rutile-type CaBr2 (P42/mnm): theory against experiment

Melting point: calculated: DFT (r2SCAN) 909.9 K | experiment: 1015 K (CRC Handbook value)